First-principles data

compound  symmetry  case  expt.  method  remark  result
(110) cubic MnRuCoSi surface  F$\bar{4}$3m, #216  6.1-Å-thick slab  -  PBEsol  -  WF 4.75 eV
(110) tetragonal Zr$_5$Fe$_4$Co surface  P4/mmm, #123  4.4-Å-thick slab  -  HSE06  -  electronic DOS in a window of about ±0.2 eV centered on the Fermi energy 0.470 states/eV per atom; electron spin polarization in an energy window around E$_F$ -22.58 %; maximum local spin moment 2.906 μ_B
rhombohedral LaB$_2$C  R$\bar{3}$m, #166  neutral B-on-C antisite (B$_{C}$), 48-atom supercell, referenced to the pure elements  -  PET-OMAD-S (machine-learned potential)  -  energy of formation 0.71 eV
HfVGa  Imma  W substituting for V, 1 in 12  -  WC  doubtful: it includes the strain energy of another functional's geometry  energy of substitution 0.22 eV
(110) tetragonal ZrPd$_2$In surface  P4/mmm, #123  4.8-Å-thick slab  -  vdW-DF3-opt2  -  WF 4.32 eV
2H-vanadium(IV) sulfide  -  2D form, 4L  -  r2SCAN+rVV10  -  WF 5.95 eV
(11$\bar{2}$0) rhombohedral MgZn$_4$S$_3$Te$_2$ surface  R3m, #160  4.0-Å-thick slab  -  r2SCAN  -  computed smallest direct gap 3.375 eV
monoclinic PdZn$_3$  C2/m, #12  neutral Pd monovacancy (V$_{Pd}$), 32-site supercell, μ_Pd at the Pd-rich limit  -  r2SCAN+rVV10  -  energy of formation 1.91 eV
orthorhombic Sr$_2$Rh$_3$Sb$_4$  Fmmm, #69  -  -  MACE-MPA-0 (machine-learned potential)  -  isotropic shear modulus μ (Hill approximation) 21.64 GPa; VRH Young's modulus 55.73 GPa; ν (Hill average) 0.288; polycrystalline longitudinal sound velocity 3.174 km s⁻¹; polycrystalline transverse sound velocity 1.733 km s⁻¹; Debye temperature from elastic wave velocities 197.1 K
(11$\bar{2}$0) rhombohedral Sr$_2$P surface  R$\bar{3}$m, #166  8.8-Å-thick slab  -  r2SCAN  doubtful: the gap is so narrow that the bands may be crossed or inverted  computed bandgap 0.03 eV
rhombohedral Mn$_3$Sn$_2$Se$_2$  R$\bar{3}$m, #166  Sb at the Sn position (Sb$_{Sn}$) (12-fold site), substituted fraction x = 1/8  -  PBEsol+DMFT  -  maximum PM-phase persistent d-shell moment 2.252 μ_B; largest unscreened (instantaneous) d-shell local moment 2.781 μ_B
tetragonal CrAg$_3$S$_4$  I$\bar{4}$2m, #121  neutral Cr monovacancy (V$_{Cr}$), supercell of 32 atoms  -  PBEsol  doubtful  net spin magnetic moment per cell 0.859 μ_B
rhombohedral silicon monophosphide (SiP)  R$\bar{3}$m, #166  2D form, 1L  bulk SiP (Cmc21): band gap = 1.71 eV  HISS  -  computed bandgap 2.80 eV
monoclinic Pt$_2$Ni$_3$B$_2$  C2/m, #12  -  -  PBEsol  -  lowest optical phonon frequency at Γ (imaginary shown as negative) 99.37 cm-1
YScO2  R-3m  Bi substituting for Sc, 1 in 7  -  PBEsol  doubtful  energy of substitution 1.33 eV
tetragonal VNi$_5$In  P4/mmm, #123  Zn at the Ni position (Zn$_{Ni}$) (10-fold site), substituted fraction x = 1/20  -  SevenNet-0 (machine-learned potential)  -  energy of substitution -0.14 eV